Calculated properties

| Formula | Symmetry | System | Method | Remark | Result | experiment |
|---|---|---|---|---|---|---|
| A15 tungsten | - | - | HSE06 hybrid DFT | - | atomic volume 16 Å^3/atom | volume = 16.42 Å³/atom (diffraction) |
| Ta₅Mo | P3̄m1, No. 164 | - | MACE-MPA-0 (machine-learned potential) | - | elastic tensor component C44 57.90 GPa; ν_VRH 0.404; vL (polycrystal) 4.228 km/s; transverse elastic wave velocity in the polycrystal 1.694 km/s; Debye temperature ΘD from the average sound velocity 219.0 K | - |
| La₃CuSnSe₇ | P6₃, No. 173 | +2% equibiaxial strain in (0001), other strain components zero | PBEsol0 | - | calculated electronic band gap 3.0 eV | - |
| In5B2P5As2 | Imm2 | - | SevenNet-0+D3(BJ) (machine-learned potential) | - | atomic volume 21 Å^3/atom | - |
| CaCd | Fd-3m | - | rVV10 | doubtful: it includes the strain energy of another functional's geometry | enthalpy of formation -0.2 eV per atom | - |
| Na2ZnSnSe4 | I-42m | - | DFT (PBEsol) | - | enthalpy of formation -0.7 eV per atom | - |
| MgCoIrSn | F4̄3m, No. 216 | - | optB88-vdW | - | atomic volume 16 Å^3/atom | - |
| Heusler FeCo₂Ge | - | - | DFT (PBEsol) | - | enthalpy of formation -0.2 eV per atom | formation enthalpy = -46.39 kJ/mol (powder, 298 K, high-temperature direct synthesis calorimetry) |
| Ir₃Si₂ | P3̄m1, No. 164 | under biaxial strain of -2% in the (0001) plane | r2SCAN meta-GGA | - | lattice parameter a 3.905 Å; lattice constant c 5.314 Å; ρ 14.97 g/cm^3; average nearest-neighbor distance 2.380 Å; shortest Si nearest-neighbour distance 2.346 Å; longest center-to-vertex distance in the Si coordination polyhedron 2.882 Å | unstrained Ir3Si2 (hexagonal, P63/mmc): density = 15.22 g/cm³ |
| ordered Si₀.₇₅Ge₀.₂₅C | Cm, No. 8 | Cm-ordered, unlike-pair fraction 33% | GFN1-xTB (tight binding) | - | energy difference ΔE with respect to the Cm arrangement having 42% dissimilar-atom pairs 3.220 meV/atom | - |
| BaTa₄C₆ | P4/mmm, No. 123 | - | DFT-LDA | - | mean density of states in a window of roughly ±0.4 eV centred on EF 0.534 states/eV per atom | - |
| MgHgSn₂Sb₄ | I4̄, No. 82 | - | PET-OMAD-S (machine-learned potential) | without LO-TO splitting | maximum zone-center phonon frequency (no LO-TO splitting) 256 cm^-1 | - |